We ran SevenNet-0 (machine-learned potential) on Cs4GaNbCl12 (space group R-3m) (remark: without LO-TO splitting) and found that its highest zone-center phonon frequency is 318 cm-1.
We ran GGA-PBE on SnSi4C5 (space group R3m) (at 9 GPa) and found that its calculated band gap is 0.96 eV.
We ran PBE+D3(BJ) on TiSnS4 (space group P-3m1) and found that its volume is 20.5 Å³/atom.
We ran PBE+U on CuBiVO₄ (space group No. 95) and found that its formation energy is -1.67 eV/atom.
We ran GGA-PBEsol on K₂SeCl₃I₃ (space group No. 160) (external pressure of 2 GPa) and found that its lattice constant a is 7.379 Å, its lattice constant c is 17.27 Å, its density is 3.941 g/cm³, its mean distance to the nearest neighbour is 2.777 Å and its mean distance from the K site to its 12 nearest neighbours is 3.639 Å.
We ran SevenNet-0 (machine-learned potential) on HfSi₅C₄Ge₂ (space group No. 156) and found that its volume is 14.2 Å³/atom.
We ran HSE06@PBE on SrBaHf₂O₆ (space group No. 123) and found that its calculated band gap is 5.46 eV.
We ran GGA-PBEsol on AlGa₂N₃ (space group No. 9) (uniaxial strain ε = -1% along [100]) and found that its longest distance from Ga to its first shell of neighbours is 1.953 Å and its mean transverse strain is 0.253 %.
When NiPS3 (space group C2/m) is calculated with GGA-PBE, the largest spin moment on one atom is 1.128 μB. Experiment gives it an ordered moment of 1.05 μB (monoclinic layered honeycomb, for Ni, quoted from earlier experiment).
We ran PET-OMAD-S (machine-learned potential) on Ge₂Sn (space group No. 164) and found that its volume is 26.6 Å³/atom.
We ran PBE+D3(BJ) on Re2S3Se (space group P3m1) and found that its density is 8.712 g/cm³, its mean distance to the nearest neighbour is 2.415 Å, its lattice constant a is 3.145 Å, its lattice constant c is 12.19 Å and its mean distance from the Re site to its 6 nearest neighbours is 2.436 Å.
We ran MACE-MPA-0 (machine-learned potential) on Zr₂HfSiO₈ (space group No. 65) and found that its bulk modulus is 199 GPa.